{"compound": "alpha-W2C", "space_group": "P-3m1", "method": "PBEsol", "atomic volume [Å³/atom]": 12}
{"compound": "L10 NiFe", "space_group": "P4/mmm", "system": "+1.6% [001] uniaxial strain", "method": "PBE", "atomic volume [Å³/atom]": 11, "lab value": "unstrained NiFe (P4/mmm): volume 11.49 Å³/atom (diffraction)"}